Simulation summary

triclinic MgZnGe2As3P (space group P1, No. 1)
functional: r2SCAN+rVV10
volume: 23 Å³/atom

orthorhombic Lu3O4 (space group Pnma, No. 62)
functional: r2SCAN meta-GGA
formation energy: -3.5 eV/atom

tetragonal MnFe2 (space group I4/mmm, No. 139), (001) facet
functional: r2SCAN meta-GGA
surface energy: 2.1 J/m2

SrCaMoO5 (space group P212121)
functional: r2SCAN+rVV10
formation energy: -2.9 eV/atom

marcasite-type osmium diphosphide
functional: r2SCAN+rVV10
formation energy: -0.6 eV/atom
measured: formation enthalpy -31.5 kcal/mol (298 K)

hexagonal V4SbTe3 (space group P6_3/mmc, No. 194)
functional: DFT-LDA
twist of the spin spiral, by the generalised Bloch theorem: 0 ° per nm

triclinic Sc3O4 (space group P-1, No. 2)
functional: r2SCAN meta-GGA
remark: the magnetic order is undecided
largest atomic moment: 0.07 μB
magnetisation: 0.00 T

monoclinic In6O8(O2) (space group P2_1/c, No. 14)
functional: r2SCAN meta-GGA
net magnetic moment: 0.0 μB/atom

orthorhombic ZnNi2ZrO5 (space group Pmma, No. 51)
functional: r2SCAN+U
net magnetic moment: 0.0 μB/atom

tetragonal MnGa (space group I4_1/amd, No. 141)
functional: r2SCAN meta-GGA
density: 7.35 g/cm³
cohesive energy: 3.24 eV/atom
states at Fermi level: 0.297 per eV per atom

hexagonal Mo3MnIr12 (space group P-6m2, No. 187)
functional: r2SCAN meta-GGA
bulk modulus: 340 GPa

monoclinic ScRh3O6 (space group P2_1/c, No. 14)
functional: r2SCAN meta-GGA
net magnetic moment: 0.0 μB/atom

triclinic LiLu(NO3)3Cl (space group P1, No. 1)
functional: HSE06 hybrid DFT
calculated band gap: 5.6 eV

cubic TiMn4Co8Si3 (space group Pm-3m, No. 221)
functional: r2SCAN meta-GGA
shear modulus: 123 GPa
Young's modulus: 312 GPa

trigonal FeCoAl3 (space group P3m1, No. 156)
functional: r2SCAN meta-GGA
density: 4.60 g/cm³
energy above competing phases: 130 meV/atom
cohesive energy: 4.27 eV/atom
states at Fermi level: 0.82 per eV per atom

orthorhombic lithium manganese(III,IV) oxide (LiMn2O4) (space group Imma, No. 74)
functional: r2SCANh
band gap by r2SCANh: 1.60 eV
excess of the least direct gap over the band gap by r2SCANh: 0.08 eV
measured: LiMn2O4 (Fd-3m): band gap 1.2 eV

monoclinic CrSnF7 (space group C2/c, No. 15)
functional: r2SCAN+U+rVV10
volume: 12 Å³/atom

Ta3Si (space group P42/n), (101) surface
functional: r2SCAN meta-GGA
work function: 4.3 eV

trigonal Ti2TaS5 (space group P-3m1, No. 164)
functional: r2SCAN+rVV10
formation energy: -1.5 eV/atom

VCrMn4Co6B6 (space group Amm2)
functional: r2SCAN+DMFT at 600 K with a fixed double counting, paramagnetic
paramagnet's gap by DMFT: 0.0 eV
instantaneous local moment by DMFT: 2.56 μB

Co8(AsPO7)(P2O7)3 (space group P1)
functional: r2SCAN+U
density: 4.07 g/cm³
energy above competing phases: 6 meV/atom

monoclinic Li2IrSe6 (space group P2_1/m, No. 11), no spin
functional: r2SCAN meta-GGA
formation energy: -0.6 eV/atom

orthorhombic GaHfF7 (space group Pmna, No. 53)
functional: r2SCAN+rVV10
density: 6.08 g/cm³
energy above competing phases: 37 meV/atom
cohesive energy: 5.33 eV/atom

Cu (space group Fm-3m)
functional: r2SCAN meta-GGA
formation energy: 0.0 eV/atom